A neutral Pb monovacancy (V_{Pb}) in rhombohedral PbCdSSe in R3m (28 atoms per supercell, pure elements as reference) was studied in DFT (PBEsol) (remark: doubtful: it includes the strain energy of another functional's geometry), where its defect formation energy equals 2.62 eV. Within DFT (LDA), a 2D slab of 4H-stannic sulfide (layer count 2) is found to have an electron affinity χ of 5.61 eV. When SnS2 (P-3m1) is measured, the electron affinity is 4.16 eV (single crystal, 300 K, slight surface contamination, possible band bending, XPS and IPES). monoclinic Sb4Se3Te3 in C2/m was studied in HSE06@PBE, where its calculated band gap equals 0.00 eV. Measurements on Sb2Se1.5Te1.5 (alloy) find an optical gap of 0.09 eV (optical properties). A 2D slab of tetragonal CdCl2 (cadmium dichloride) in P-4m2 (layer count 2) was studied in DFT (LDA), where its calculated smallest direct gap equals 3.229 eV. As measured, bulk CdCl2 (R-3m) has a band gap of 6.4 eV (single crystal, near-normal-incidence reflectance). The (0001) face of hexagonal K3P (tripotassium phosphide) in P6_3/mmc (film thickness 10.1 Å) was studied in DFT (PBE), where its electron affinity χ equals 1.84 eV. monoclinic YNbO4 (yttrium orthoniobate) in P2/c was studied in HSE06@PBE, where its calculated band gap equals 5.45 eV. Experiment gives YNbO4 (C2/c) a band gap of 4.1 eV (powder, absorption edge and luminescence excitation). Within HSE06@PBE, the (110) face of orthorhombic tridymite (silicon(IV) oxide) in C222_1 (film thickness 13.2 Å) is found to have an E_vac − E_VBM of 7.89 eV. Experimentally, SiO2 (amorphous) has an ionisation energy of 9.4 eV. A neutral Al-on-As antisite (next to 1 Al and 3 Ga) in Ga2AlAs3 in P21 (24-atom cell, from the pure elements) was studied in DFT (LDA) (remark: doubtful: it includes the strain energy of another functional's geometry), where its defect formation energy equals 2.49 eV. The (010) surface of GeSiO4 in Cmmm (6.1 Å film) was studied in HSE06@PBE, where its calculated band gap equals 4.51 eV. a (110)-oriented beta-NiMn surface (film thickness 4.1 Å) was studied in MACE-MPA-0 (machine-learned potential), where its surface energy σ equals 1.54 J/m². cubic Hg4Te3Se in P-43m was studied in Stillinger-Weber (force field), where its volume equals 32.2 A^3/atom. cubic Co4Al3Fe in Im-3m was studied in EAM (force field), where its polycrystalline shear modulus in the Voigt-Reuss-Hill approximation equals 53.75 GPa, its VRH Young's modulus equals 144.8 GPa, its largest normal-mode wavenumber at the simulation cell's Brillouin-zone center equals 375.8 cm^-1 and its mixing energy relative to CoFe and CoAl in the Pm-3m structure equals -61.47 meV per atom.